When tetragonal CsPbClBr2 (P4/mmm) (pressure: 1.5 GPa) is calculated with PBE, the change in volume is -6.309 %.

We ran PET-OMat-S (machine-learned potential) on trigonal PbSi2Ge3 (P3m1) (remark: without LO-TO splitting) and found that its highest zone-center phonon frequency is 366 cm⁻¹.

When AgAl (R-3m) at ambient pressure is measured, the volume is 17.18 Å³/atom (diffraction). When AgAl (Cmmm) (at 5 GPa) is calculated with EAM (force field) (remark: doubtful: it relaxed to a cell whose proportions differ from the given one's by over 8%), the volume is 16.5 Å³ per atom.

When orthorhombic ordered AlAs0.5Sb0.5 (Pmn2_1) (-4.5% [010] uniaxial strain) is calculated with PBEsol, the longest distance from Sb to its first shell of neighbours is 2.631 Å and the mean transverse strain is 1.149 %.

We ran GW (G0W0 from PBE) on NiAs-type MgS (P6_3/mmc) and found that its calculated smallest direct gap is 5.054 eV.

When tetragonal Pd (I4/mmm) is calculated with WC, the density of states within about 0.2 eV of the Fermi level is 1.523 states/eV per atom and the mean Fermi velocity is 4.168 10⁵ m/s.

When orthorhombic SiPBr (Ima2) (+1% [001] uniaxial strain) is calculated with PBE+D3(BJ), the calculated smallest direct gap is 1.246 eV.

When RhNiCuAl3 (P4mm) is calculated with PBEsol, the calculated band gap is 0.00 eV.

When trigonal P3Se2S (P-3m1) is calculated with PET-MAD-S 1.6 (machine-learned potential), the bulk modulus is 85 GPa.

We ran PBE on cubic Ag2Se (Fm-3m) (under biaxial strain of +2.4% in the (001) plane) and found that its lowest optical phonon at the zone centre (negative if imaginary) is -43.43 cm⁻¹.

We ran PET-OMat-S (machine-learned potential) on tetragonal Cu2Cr2PAs (P4mm) and found that its elastic constant C44 is 42.90 GPa, its Poisson's ratio (Hill average) is 0.284, its longitudinal speed of sound in a polycrystal is 5.116 km/s, its transverse speed of sound in a polycrystal is 2.811 km/s and its elastic Debye temperature is 395.2 K.

We ran PW91 on tetragonal FePd6Au (P4/mmm) and found that its net magnetic moment is 0.58 μB per atom.

We ran GFN1-xTB (tight binding) on NbSi5C6 (P3m1) (+1.6% biaxial strain in the (0001) plane) and found that its volume is 12.0 Å³ per atom.

We ran rigid-ion Morse (force field) on Mg2ZrTiO6 (P4/mmm) and found that its elastic constant C44 is 72.19 GPa, its Poisson's ratio (Hill average) is 0.275, its longitudinal speed of sound in a polycrystal is 8.945 km/s, its transverse speed of sound in a polycrystal is 4.981 km/s and its elastic Debye temperature is 710.6 K.

When tetragonal Fe3Co2Mn (P4/mmm) is calculated with PBEsol, the net magnetic moment is 2.02 μB per atom.

We ran r2SCAN+SOC on trigonal Zr3Mo2AlN6 (P3m1) (+3% [0001] uniaxial strain) and found that its calculated band gap is 0.00 eV.

We ran r²SCAN on orthorhombic CaBiI (Fmmm) (pressure: 6 GPa) (remark: doubtful) and found that its density of states within about 0.2 eV of the Fermi level is 0.128 states/eV per atom.

We ran PBEsol on Nb2CN (P3m1) and found that its lattice constant a is 3.266 Å, its lattice constant c is 5.777 Å, its density is 6.590 g/cm³, its mean distance to the nearest neighbour is 2.018 Å, its shortest distance from Nb to its first shell of neighbours is 2.016 Å and its longest distance from Nb to its first shell of neighbours is 2.078 Å.

When cubic ordered Si0.125Ge0.875 (P-43m) (under biaxial strain of -1.6% in the (111) plane) is calculated with PBEsol (remark: without LO-TO splitting), the highest zone-center phonon frequency is 396 cm⁻¹.

We ran LAK on TaWMoRu (F-43m) (+1% biaxial strain in the (001) plane) and found that its density of states within about 0.2 eV of the Fermi level is 0.629 states/eV per atom and its mean Fermi velocity is 4.223 10⁵ m/s.

When a sheet of GeSe (-1.5% biaxial strain in its plane) is calculated with PBEsol, the ionization potential is 4.01 eV.

When cubic YAl2 (Fd-3m) (under biaxial strain of +1% in the (001) plane) is calculated with PET-MAD-S 1.6 (machine-learned potential), the lowest optical phonon at the zone centre (negative if imaginary) is 140.2 cm⁻¹.

When orthorhombic Cs2S3 (Cmc2_1) (under biaxial strain of -2% in the (010) plane) is calculated with PBEsol, the longest distance from S to its first shell of neighbours is 2.090 Å and the strain normal to the (010) plane is 1.968 %.

Experiment gives Na3Sb (hexagonal, Na3As type, P63/mmc) a band gap of 1.1 eV (n-type). When hexagonal Na3Sb (P63/mmc) (+1.6% biaxial strain in the (0001) plane) is calculated with HSE06@PBE, the calculated smallest direct gap is 0.973 eV.

When hexagonal Au2In (P6_3/mmc) (pressure: 10 GPa) is calculated with PW91, the density of states within about 0.2 eV of the Fermi level is 0.219 states/eV per atom.

When monoclinic MoW4Ge3Si7 (Cm) is calculated with PET-OMat-S (machine-learned potential), the shear modulus (Hill average) is 145.8 GPa and the Young's modulus (Hill average) is 350.8 GPa.

We ran LDA+U on 2H-AgNiO2 (P6_3/mmc) and found that its net magnetic moment is 0.25 μB per atom.

When trigonal HfZrNbS6 (P3m1) ([1-100]–[11-20] shear strain: +3.6%) is calculated with LDA, the density of states within about 0.2 eV of the Fermi level is 0.292 states/eV per atom.

We ran PBEsol on Ga4PAsSb2 (Pm) (-2.4% uniaxial strain along [100]) and found that its calculated smallest direct gap is 0.231 eV.

When orthorhombic Al3PAs2 (Imm2) is calculated with PBEsol, the formation energy is -0.48 eV per atom.

When half-Heusler ScAuSn is calculated with PBE (remark: doubtful: the gap is so narrow that the bands may be crossed or inverted), the calculated smallest direct gap is 1.280 eV.

We ran vdW-DF-cx on trigonal ReSSe (P-3m1) and found that its lowest optical phonon at the zone centre (negative if imaginary) is 25.34 cm⁻¹.